Calculated properties

1. WVC (space group #119): r2SCAN B<sub>0</sub> 237 GPa
2. face-centered cubic Pt: PBEsol ρ(300 K) 8.3 uOhm cm; vs measured: resistivity = 10 μΩ cm (293 K, wire)
3. cubic ScN: PBE B<sub>0</sub> 199 GPa; vs measured: bulk modulus = 221 GPa (powder, synchrotron XRD in a diamond anvil cell to 53.9 GPa)
4. HgTe (space group #216): PBEsol lattice parameter a 6.526 Å, D<sub>calc</sub> 7.843 g/cm3, average nearest-neighbor distance ⟨d<sub>NN</sub>⟩ 2.826 Å, mean interatomic distance between mercury and its 4 nearest neighbouring atoms 2.826 Å; vs measured: a = 6.44 Å (sphalerite), density = 8.21 g/cm³ (zincblende)
5. Cu<sub>2</sub>TlS<sub>2</sub> (space group #139): PET-OMAD-S (machine-learned potential) B<sub>0</sub> 48 GPa
6. TiNbGe (space group #156): PBEsol (remark: without LO-TO splitting) top zone-centre optical mode 273 1/cm
7. half-Heusler TiCoAs: r2SCAN (remark: doubtful) directional harmonic mean hole mass ⟨1/m<sub>h</sub>*⟩⁻¹ 0.668 m_0
8. rock salt LiF: PBEsol V/N 8.0 Å³ per atom; vs measured: volume = 8.17 Å³/atom (diffraction)
9. PbGeSeTe (space group #160): HSE06 computed bandgap 0.80 eV
10. Ta<sub>2</sub>Be (space group #140): LAK electronic DOS in a window of about ±0.2 eV centered on the Fermi energy 0.529 states/eV per atom
11. PdTe2 (space group P-3m1), at 0.5 GPa: PBEsol V/N 23.7 Å³ per atom; vs measured: PdTe2 (P-3m1) at ambient pressure: volume = 23.90 Å³/atom (113 K, diffraction)
12. HfTaNb<sub>2</sub>N<sub>4</sub> (space group #187): PBEsol V/N 10.7 Å³ per atom